According to MACE-MPA-0 (machine-learned potential), the Hf-Ru-Ga compound Hf$_4$Ru$_5$Ga (P4/mmm) has a volume per atom of 16.4 A^3/atom. At the Stillinger-Weber (force field) level, Cd$_2$Hg$_4$Se$_3$Te$_3$ (P3m1) shows a volume per atom of 30.8 A^3/atom. At the r2SCAN meta-GGA level, the indium ruthenium aluminum oxide In$_2$RuAlO$_6$ (R$\bar{3}$) shows a volume per atom of 10.9 A^3/atom. According to rMS-RPBEl, the tungsten arsenide WAs$_4$ (C2/c) has a volume per atom of 19.8 A^3/atom. At the MACE-MPA-0 (machine-learned potential) level, the Cu-Al compound CuAl$_8$ (I4/mmm) (+1% biaxial strain in the (001) plane) shows a volume per atom of 16.0 A^3/atom. At the r2SCAN+rVV10 level, F2I2Ru (Cmmm, no. 65) (remark: not the ground state; doubtful: it relaxed to a cell whose proportions differ from the given one's by over 8%) shows a volume per atom of 23.4 A^3/atom. According to r2SCAN meta-GGA, the calcium magnesium iridium oxide Ca$_5$MgIr$_2$O$_{12}$ (P1) has a volume per atom of 13.4 A^3/atom. According to GAM, fluorite-type MgH$_2$ has a volume per atom of 9.2 A^3/atom. Experiment gives MgH2 (P42/mnm) a volume of 10.27 Å³/atom (diffraction).